Computed values

DFT-r2SCAN predicts that Tl2CdSiTe4 (space group I-42m) has a bulk modulus of 24 GPa.

DFT-PBE predicts that ScWC2 (space group I41/amd) has a bulk modulus of 266 GPa.

DFT-r2SCAN gives GdRu3B2 (space group P6/mmm) a bulk modulus of 230 GPa.

DFT-r2SCAN gives Th2CO2 (space group P-3m1) a bulk modulus of 174 GPa.

r²SCAN+rVV10 gives rock-salt RbBr (space group Fm-3m) a bulk modulus of 16 GPa. In the lab, it shows a bulk modulus of 13 GPa (polycrystal, 298 K).

r²SCAN+rVV10 predicts that NbOBr2 (space group C2) has a bulk modulus of 33 GPa.

DFT-r2SCAN gives BaSrO2 (space group P4/mmm) a bulk modulus of 81 GPa.

DFT-r2SCAN gives Nb2ReIr (space group Fm-3m) a bulk modulus of 269 GPa.

DFT-r2SCAN predicts that Ti4VS5 (space group P-6m2) (no spin) has a bulk modulus of 153 GPa.

DFT-r2SCAN gives FeN2 (space group Pnnm) a bulk modulus of 203 GPa. Measurements on it find a bulk modulus of 344 GPa (powder X-ray diffraction in a diamond anvil cell).

r²SCAN+rVV10 predicts that NaInTe2 (space group Ibam) has a bulk modulus of 23 GPa.

DFT-r2SCAN predicts that Eu2NiCuAs2 (space group Pc) has a bulk modulus of 79 GPa.

DFT-r2SCAN predicts that GdRu3Si2 (space group P6/mmm) has a bulk modulus of 192 GPa.

DFT-PBE predicts that HfOS (space group P213) has a bulk modulus of 138 GPa.

DFT-r2SCAN gives La4ZrSb5 (space group I4/m) a bulk modulus of 62 GPa.

DFT-r2SCAN gives MgMo3S4 (space group P-1) a bulk modulus of 93 GPa.

DFT-r2SCAN predicts that Si (space group Ia-3) has a bulk modulus of 92 GPa. In the lab, it shows a bulk modulus of 117 GPa (Si-III (bc8), pressure derivative fixed at 5, compression).

DFT-r2SCAN predicts that NaBrF2 (space group C2/m) has a bulk modulus of 28 GPa.

DFT-PBE gives La2CuZn5 (space group Amm2) a bulk modulus of 63 GPa.

DFT-r2SCAN gives Hf3Sn (space group Pm-3m) a bulk modulus of 118 GPa.

r²SCAN+rVV10 predicts that K2SrCdSb2 (space group Pmc21) has a bulk modulus of 27 GPa.

DFT-r2SCAN predicts that Ba2Pd4Ag3In3 (space group Pmm2) has a bulk modulus of 72 GPa.

r²SCAN+rVV10 predicts that NaF2 (space group P-1) has a bulk modulus of 26 GPa.

DFT-PBE predicts that Yb3S2F4 (space group I4/mmm) has a bulk modulus of 86 GPa.

r²SCAN+rVV10 predicts that Bi2CdO2Se2 (space group P42/nmc) has a bulk modulus of 79 GPa.

DFT-r2SCAN gives ZrTe (space group P63/mmc) a bulk modulus of 100 GPa.

DFT-r2SCAN gives W2C (space group P-31m) a bulk modulus of 354 GPa.

DFT-r2SCAN gives MgMnAl2O6 (space group R3) a bulk modulus of 226 GPa.

r²SCAN+rVV10 gives Ba5Ga4Se10 (space group Fmm2) a bulk modulus of 38 GPa.

DFT-r2SCAN gives cubic antiperovskite La3AlN a bulk modulus of 69 GPa.

r²SCAN+rVV10 gives Li2GeF6 (space group P42/mnm) a bulk modulus of 63 GPa.

r²SCAN+rVV10 predicts that ThAu2 (space group P6/mmm) has a bulk modulus of 122 GPa.